- SrCaGe2Se4 [P2/m], -2.4% biaxial strain in the (001) plane: DD-r2SCANH calculated energy band gap 2.22 eV
- BaLaTi2O6 [P4/mmm]: PBEsol+DMFT calculated energy band gap 0.00 eV
- TiCu3S4 [P-43m]: hybrid DFT (HSE06) calculated energy band gap 0.00 eV
- Ca2BiSbO6 [R-3]: hybrid DFT (HSE06) calculated energy band gap 3.76 eV
- CeZrPd2Sb2 [C2/m], +1.5% strain applied along the [11-20] axis: hybrid DFT (HSE06) calculated energy band gap 0.00 eV
- YAlO2S [P4mm]: DFT (LDA) calculated energy band gap 3.21 eV
- IrPO4 [I41md]: hybrid DFT (HSE06) calculated energy band gap 2.41 eV
- Cu2CdSiSeSTe2 [P1]: hybrid DFT (HSE06) calculated energy band gap 1.50 eV
- HfZrSnS6 [P312]: TASK calculated energy band gap 1.15 eV
- BaPt4Mg [F-43m]: hybrid DFT (HSE06) calculated energy band gap 0.00 eV
- Cd4Zn3S5Te2 [R3m], -1% biaxial strain in the (0001) plane: HISS calculated energy band gap 0.73 eV
- SnZnSeTe [Pm]: hybrid DFT (HSE06) calculated energy band gap 0.47 eV
- Li2ClI [I-42d], +3% biaxial strain in the (001) plane: DFT (r2SCAN) calculated energy band gap 5.00 eV
- chalcopyrite AgAlSe2: DSH calculated energy band gap 2.88 eV; vs lab value: band gap = 2.55 eV
- LaLu3O6 [Pmn21], biaxial ε∥ = +2%, (100) plane: SG4 calculated energy band gap 2.33 eV
- Hf3Nb5Ru4 [I4/mmm], +2% strain applied along the [001] axis: DFT-PBEsol calculated energy band gap 0.00 eV